{"formula": "NaSrLaBr6", "sg": "P3", "xc": "HSE06", "remark": "without LO-TO splitting", "top zone-centre optical mode [cm⁻¹]": 143}
{"formula": "HfRu2B2", "sg": "I4/mmm", "xc": "HSE06", "remark": "without LO-TO splitting", "top zone-centre optical mode [cm⁻¹]": 482}
{"formula": "V2AlC", "sg": "R3m", "xc": "BEEF-vdW", "remark": "without LO-TO splitting", "top zone-centre optical mode [cm⁻¹]": 695}
{"formula": "SnSi2CGe2", "sg": "Imm2", "xc": "r2SCAN", "remark": "without LO-TO splitting", "top zone-centre optical mode [cm⁻¹]": 535}
{"formula": "Heusler MnCo2Sn", "case": "[110]–[001] shear strain: +1.12%", "xc": "PBEsol", "remark": "without LO-TO splitting", "top zone-centre optical mode [cm⁻¹]": 255}
{"formula": "nickel stannate", "sg": "R-3", "case": "-1.5% [11-20] uniaxial strain", "xc": "r2SCAN", "remark": "without LO-TO splitting", "top zone-centre optical mode [cm⁻¹]": 633}
{"formula": "CaCoSn", "sg": "P4/nmm", "xc": "r2SCAN", "remark": "without LO-TO splitting", "top zone-centre optical mode [cm⁻¹]": 211}
{"formula": "Sc2AsN", "sg": "P4/mmm", "xc": "PET-OMat-S (machine-learned potential)", "remark": "without LO-TO splitting", "top zone-centre optical mode [cm⁻¹]": 378}
{"formula": "Sr3NbSn2O9", "sg": "P-3m1", "case": "on the lattice of Ba3NbSn2O9", "xc": "r2SCAN", "remark": "without LO-TO splitting", "top zone-centre optical mode [cm⁻¹]": 592}
{"formula": "HfAuCu4", "sg": "F-43m", "xc": "PBEsol", "remark": "without LO-TO splitting", "top zone-centre optical mode [cm⁻¹]": 346}
{"formula": "In2TeSe", "sg": "Cm", "case": "+3% uniaxial strain along [010]", "xc": "HSE06+D3", "remark": "without LO-TO splitting", "top zone-centre optical mode [cm⁻¹]": 211}
{"formula": "HfSn3S3Se5", "sg": "P3m1", "case": "+0.5% uniaxial strain along [11-20]", "xc": "rVV10", "remark": "without LO-TO splitting", "top zone-centre optical mode [cm⁻¹]": 296}
{"formula": "HfSTe", "sg": "P6_3mc", "xc": "r²SCAN+rVV10", "remark": "without LO-TO splitting", "top zone-centre optical mode [cm⁻¹]": 285}
{"formula": "MgPbHg2S4", "sg": "Cm", "xc": "r2SCAN", "remark": "without LO-TO splitting", "top zone-centre optical mode [cm⁻¹]": 367}
{"formula": "ScCoPdIn", "sg": "F-43m", "xc": "HSE06", "remark": "without LO-TO splitting", "top zone-centre optical mode [cm⁻¹]": 233}
{"formula": "ScRhPt2", "sg": "P4/mmm", "case": "+2% [100] uniaxial strain", "xc": "HISS", "remark": "without LO-TO splitting", "top zone-centre optical mode [cm⁻¹]": 250}
{"formula": "AgYSn2", "sg": "P4/mmm", "xc": "r2SCAN", "remark": "without LO-TO splitting", "top zone-centre optical mode [cm⁻¹]": 187}
{"formula": "Bi2Sb2S3Te3", "sg": "R-3m", "xc": "PET-MAD-S 1.6+D3(BJ) (machine-learned potential)", "remark": "without LO-TO splitting", "top zone-centre optical mode [cm⁻¹]": 246}
{"formula": "Cd2Sn2PAs3", "sg": "C2", "xc": "PBEsol", "remark": "without LO-TO splitting", "top zone-centre optical mode [cm⁻¹]": 314}
{"formula": "MgHg5Se4Te2", "sg": "P3m1", "xc": "PBEsol", "remark": "without LO-TO splitting", "top zone-centre optical mode [cm⁻¹]": 250}
{"formula": "ScRhTe", "sg": "F-43m", "case": "biaxially strained by +0.75% in the (001) plane", "xc": "PBEsol", "remark": "without LO-TO splitting", "top zone-centre optical mode [cm⁻¹]": 227}
{"formula": "CaRu2Ge2", "sg": "I4/mmm", "xc": "r2SCAN", "remark": "without LO-TO splitting", "top zone-centre optical mode [cm⁻¹]": 284}
{"formula": "Cd2Hg4SOTe4", "sg": "C2", "xc": "r2SCAN", "remark": "without LO-TO splitting", "top zone-centre optical mode [cm⁻¹]": 390}
{"formula": "Ta2MoLi", "sg": "P4/mmm", "xc": "HSE06", "remark": "without LO-TO splitting", "top zone-centre optical mode [cm⁻¹]": 485}
{"formula": "actinium(III) oxide", "sg": "P-3m1", "xc": "PBEsol", "remark": "without LO-TO splitting", "top zone-centre optical mode [cm⁻¹]": 417}
{"formula": "Li2CdSnBr6", "sg": "R3", "xc": "r2SCAN", "remark": "without LO-TO splitting", "top zone-centre optical mode [cm⁻¹]": 228}
{"formula": "CdAlPS", "sg": "R3m", "xc": "MACE-MPA-0+D3(BJ) (machine-learned potential)", "remark": "without LO-TO splitting", "top zone-centre optical mode [cm⁻¹]": 402}
{"formula": "AuSn2In", "sg": "I-4m2", "xc": "r2SCAN", "remark": "without LO-TO splitting", "top zone-centre optical mode [cm⁻¹]": 119}
{"formula": "InSbSSe2", "sg": "P3m1", "case": "[11-20]–[1-100] shear strain: +4.5%", "xc": "HSE06+D3(BJ)", "remark": "without LO-TO splitting", "top zone-centre optical mode [cm⁻¹]": 251}
{"formula": "Cu3SbS4", "sg": "P-43m", "xc": "r2SCAN", "remark": "without LO-TO splitting", "top zone-centre optical mode [cm⁻¹]": 304, "measured": "Cu3SbS4 (I-42m): highest zone-centre phonon = 340 cm⁻¹ (nanostructure, micro-Raman)"}
{"formula": "V4FeW3", "sg": "Im-3m", "case": "+1.8% shear strain between [110] and [001]", "xc": "r2SCAN", "remark": "without LO-TO splitting", "top zone-centre optical mode [cm⁻¹]": 327}
{"formula": "InSbS3", "sg": "C2/m", "case": "biaxially strained by +1% in the (100) plane", "xc": "rVV10", "remark": "without LO-TO splitting", "top zone-centre optical mode [cm⁻¹]": 292}